First-principles data

According to r2SCAN+rVV10, triclinic Sr4Ni4Sb3AsN2 (space group P1) (remark: doubtful: it includes the strain energy of another functional's geometry) has a heat of formation of -0.71 eV/atom.

At the r2SCAN level, monoclinic ordered Hf0.5Ti0.5NiSi0.5Ge0.5 (space group Cm) shows a heat of formation of -0.80 eV/atom.

At the WC level, cubic PdHg (space group P213) (remark: doubtful: it includes the strain energy of another functional's geometry) shows a heat of formation of -0.33 eV/atom. Experiment gives PdHg (P4/mmm) a formation enthalpy of -11.3 kcal/mol, or -0.245 eV/atom.

According to rev-vdW-DF2, a sheet of SbVS4 (space group P2/m) (1 layer) has a heat of formation of -0.54 eV/atom.

At the PET-OMAD-S (machine-learned potential) level, rhombohedral Sc4Zn3Al (space group R-3m) shows a heat of formation of -0.42 eV/atom.

According to MACE-MPA-0 (machine-learned potential), monoclinic Ti6AsPO (space group Cm) has a heat of formation of -1.25 eV/atom.

At the optB88-vdW level, orthorhombic BaCuMnSe3 (space group Cmcm) (remark: doubtful: it includes the strain energy of another functional's geometry) shows a heat of formation of -0.98 eV/atom.

At the PBEsol level, trigonal Pt2NiCuAl6 (space group P3m1) shows a heat of formation of -0.72 eV/atom.

According to PBEsol, Ga4B2P4SbAs (space group C222) has a heat of formation of -0.06 eV/atom.

According to PBEsol, tetragonal Fe3Co2Pt7Ni2 (space group P4/mmm) has a heat of formation of -0.14 eV/atom.

According to HSE06, Sn3AsTe2 (space group I4/mmm) (remark: doubtful: it includes the strain energy of another functional's geometry) has a heat of formation of -0.13 eV/atom.

According to PET-OMat-S (machine-learned potential), monoclinic SnGe5Se3S3 (space group Cm) has a heat of formation of -0.25 eV/atom.

At the MACE-MPA-0+D3(BJ) (machine-learned potential) level, trigonal strontium zincate (space group P3121) shows a heat of formation of -2.26 eV/atom.

At the WC level, monoclinic FeSbSe (space group P21/c) (remark: doubtful: it includes the strain energy of another functional's geometry) shows a heat of formation of -0.36 eV/atom.

At the PBEsol level, monoclinic Na2MgZrSe4 (space group P2/m) shows a heat of formation of -1.28 eV/atom.

According to HSE06, SrZnSi (space group P63/mmc) (remark: doubtful: it includes the strain energy of another functional's geometry) has a heat of formation of -0.45 eV/atom.

According to HSE06, monoclinic Ta2Mo2C3 (space group C2/m) (remark: doubtful: it includes the strain energy of another functional's geometry) has a heat of formation of -0.46 eV/atom.

At the r2SCAN level, HfZr7N8O4 (space group Imm2) shows a heat of formation of -2.37 eV/atom.

According to HSE06, Fe4Co7Pt3 (space group P4mm) has a heat of formation of -0.41 eV/atom.

At the BLYP level, cubic MgIrNiGa (space group F-43m) (remark: doubtful: it includes the strain energy of another functional's geometry) shows a heat of formation of -0.38 eV/atom.

At the BLYP level, Mg4La5Al (space group P4/mmm) (remark: doubtful: it includes the strain energy of another functional's geometry) shows a heat of formation of -0.17 eV/atom.

At the MACE-MPA-0 (machine-learned potential) level, antifluorite Li2S (space group Fm-3m) shows a heat of formation of -1.34 eV/atom. As measured, it has a formation enthalpy of -441.4 kJ/mol (298 K).

At the PET-OMat-S (machine-learned potential) level, CuInGa3 (space group P21/m) shows a heat of formation of -0.01 eV/atom.

According to SevenNet-0 (machine-learned potential), tetragonal La2Zn2AsSbO2 (space group P4mm) has a heat of formation of -1.84 eV/atom.